Computed values

NbWO5 in C2/c, (11-2) surface | DFT-r2SCAN | γ<sub>surf</sub> 0.64 J m-2
monoclinic Cd<sub>2</sub>Sn<sub>2</sub>As<sub>3</sub>P in C2 | the study of doping limits (r²SCAN+rVV10, against HSE06's band edges) | n-type dopability limit below the conduction-band minimum (CBM) -0.65 eV | lowest Fermi level attainable by p-type doping, referenced to the VBM -0.03 eV | larger of the n-type and p-type doping limits -0.03 eV
orthorhombic Cu<sub>3</sub>PSe<sub>4</sub> (copper selenophosphate) in Pmn2<sub>1</sub>, interstitial H atom (H<sub>i</sub>) | r²SCAN, against HSE06's band edges | defect donor level below the conduction band edge 0.55 eV | trap depth of the deepest defect level, relative to the nearest band edge 0.51 eV | acceptor energy level E<sub>A</sub> measured from the top of the valence band 0.51 eV | E<sub>f</sub>(H_i⁺, E<sub>F</sub> = E<sub>VBM</sub>) 1.31 eV
Y3Cu2Al7 in R-3m | DFT-r2SCAN | ρ<sub>calc</sub> 4.41 g cm⁻³ | E<sub>compound</sub> − E<sub>competing</sub> phases -8 meV atom⁻¹ | cohesive energy per atom 4.31 eV atom⁻¹ | electronic density of states at the Fermi level N(E<sub>F</sub>) 0.40 per eV per atom
triclinic MoNCl<sub>3</sub> (molybdenum nitride trichloride) in P-1 | DFT-r2SCAN | cell volume per atom 26.3 Å^3/atom; vs experiment: volume = 24.49 Å³/atom (diffraction)
rhombohedral NaInO<sub>2</sub> (sodium indate) in R-3m, neutral O monovacancy (V<sub>O</sub>), O-rich regime | DFT-r2SCAN | formation enthalpy 4.69 eV
tetragonal Li<sub>2</sub>CdTiO<sub>4</sub> in I-4m2 | DFT-HSE06 | calculated E<sub>gap</sub> 2.99 eV
BiRhTe in P213, neutral Te vacancy, Te-rich | r²SCAN+rVV10 | formation enthalpy 3.40 eV
(001)-oriented monoclinic K<sub>4</sub>Nb<sub>2</sub>O<sub>7</sub> surface in C2/m | DFT-r2SCAN | γ<sub>surf</sub> 0.33 J m-2
(100)-oriented monoclinic Fe<sub>8</sub>Co<sub>2</sub>Si surface in C2/m | DFT-r2SCAN | γ<sub>surf</sub> 2.46 J m-2
(100)-oriented orthorhombic LuTiO<sub>3</sub> surface in Pnma | r²SCAN+U | energy of adsorption E<sub>ad</sub> of H bound to an anion 0.56 eV
cubic perovskite strontium stannate | r²SCAN+rVV10 | net spin moment 0.00 μ_B/atom